Calculated properties

Task: estimate the HSE06@PBE result for zinc-blende GaP (space group F-43m).
Answer: theoretical E$_g$ 2.26 eV
In the lab, it shows a band gap of 2.24 eV (300 K).

Q: What does PBE+D3 give for a two-dimensional structure of indium monotelluride (space group P$\bar{6}$m2) (2 monolayers)?
A: The theoretical E$_g$ is 1.02 eV.
Measurements on InTe (P63/mmc) find a band gap of 1.8 eV (film, 2 layers, scanning tunnelling spectroscopy).

Task: estimate the PW91 result for NbIr$_3$ (space group Pm$\bar{3}$m).
Answer: theoretical E$_g$ 0.00 eV

Q: What does PBEsol+D3(BJ) give for a (110)-oriented surface of tetragonal silver indium sulfide (4.1 Å thick)?
A: The theoretical E$_g$ is 1.98 eV.
In experiments on bulk AgInS2 (chalcopyrite, I-42d), the band gap is 1.9 eV (direct, at unspecified low temperature, electroreflectance).

Task: estimate the r2SCAN+D3(BJ) result for the (10-10) surface of SiC (space group P63/mmc) (12.4 Å film).
Answer: theoretical E$_g$ 0.00 eV
Measurements on bulk SiC (6H, P63mc) find a band gap of 3.0 eV (indirect).

Q: What does DFT-PBEsol give for anatase-type tin dioxide (space group I4$_1$/amd)?
A: The theoretical E$_g$ is 1.49 eV.
When SnO2 (tetragonal, P42/mnm) is measured, the band gap is 3.54 eV (300 K).

Task: estimate the DFT-HSE06 result for a (11$\bar{2}$0) slab of ordered Sc$_{0.5}$Al$_{0.5}$N (parent-cubic {110} orientation, thickness of about 9 Å, with replacement of the outermost aluminum by indium).
Answer: theoretical E$_g$ 1.44 eV

Q: What does PBE+SOC give for a (001)-oriented surface of platinum (space group Fm$\bar{3}$m) (3.9 Å thick)?
A: The theoretical E$_g$ is 0.00 eV.
When bulk Pt (Fm-3m) is measured, the band gap is 0 eV (a metal, no gap).

Task: estimate the DFT-r2SCAN result for 4Hb-tantalum diselenide.
Answer: theoretical E$_g$ 0.00 eV
Experimentally, TaSe2 (phase not stated) has a band gap of 0 eV (a metal, no gap).

Task: estimate the DFT-r2SCAN result for NaPb3 (space group Pm-3m).
Answer: theoretical E$_g$ 0.00 eV
In experiments on NaPb3 (Pm-3m), the band gap is 0 eV (cubic, a metal, no gap).

Q: What does DFT-PBE give for a (001)-oriented surface of baddeleyite-type titanium dioxide (space group P2$_1$/c) (7.5 Å thick)?
A: The theoretical E$_g$ is 2.84 eV.
As measured, bulk TiO2 (phase not stated) has a band gap of 3.0 eV (bulk).

Task: estimate the DFT-HSE06 result for ScAuGe (space group F$\bar{4}$3m).
Answer: theoretical E$_g$ 0.54 eV

Task: estimate the HSEsol result for a (11-20) film of Y2ScAlO6 (about 8 Å thick, with S for the outermost O).
Answer: theoretical E$_g$ 4.43 eV

Q: What does AM05 give for ThCoSn (space group P-62m)?
A: The theoretical E$_g$ is 0.00 eV.

Q: What does DFT-PBE give for Ta$_2$Se (space group P4/nmm)?
A: The theoretical E$_g$ is 0.00 eV.
In the lab, it shows a band gap of 0 eV (a metal, no gap).

Q: What does DFT (LDA) give for a (110)-oriented surface of CsCl-type TaW (9.2 Å thick)?
A: The theoretical E$_g$ is 0.00 eV.

Task: estimate the HSE06@PBE result for the (11-20) surface of SiGe3 (space group R3m) (8.0 Å film, hydrogen-capped).
Answer: theoretical E$_g$ 1.71 eV

Task: estimate the HSE06@PBE result for Li$_2$CdSiO$_4$ (space group Pmn2$_1$).
Answer: theoretical E$_g$ 4.60 eV

Task: estimate the DFT-PBE result for the (001) surface of ZrB12 (space group Fm-3m) (11.1 Å film).
Answer: theoretical E$_g$ 0.00 eV
Experimentally, bulk ZrB12 (Fm-3m) has a band gap of 0 eV (a metal, no gap).

Q: What does DFT (LDA) give for a two-dimensional structure of NbMoSe$_4$ (space group Cm) (2 monolayers)?
A: The theoretical E$_g$ is 0.00 eV.

Task: estimate the HSE06@PBE result for the (010) surface of InAl2Sb3 (space group Imm2) (13.5 Å film).
Answer: theoretical E$_g$ 1.19 eV

Task: estimate the DFT-PBE result for a (111)-oriented surface of antifluorite magnesium stannide (7.9 Å thick).
Answer: theoretical E$_g$ 0.45 eV
Experimentally, bulk Mg2Sn (C1, Fm-3m) has a band gap of 0.33 eV.

Q: What does RPBE give for a (010)-oriented surface of CoFe (space group Cmmm) (12.1 Å thick)?
A: The theoretical E$_g$ is 0.00 eV.
In experiments on bulk CoFe (phase not stated), the band gap is 0 eV (metallic, no gap).

Task: estimate the PBE0@PBE result for the (100) surface of PbSnSe2 (space group P4/nmm) (8.7 Å film).
Answer: theoretical E$_g$ 1.91 eV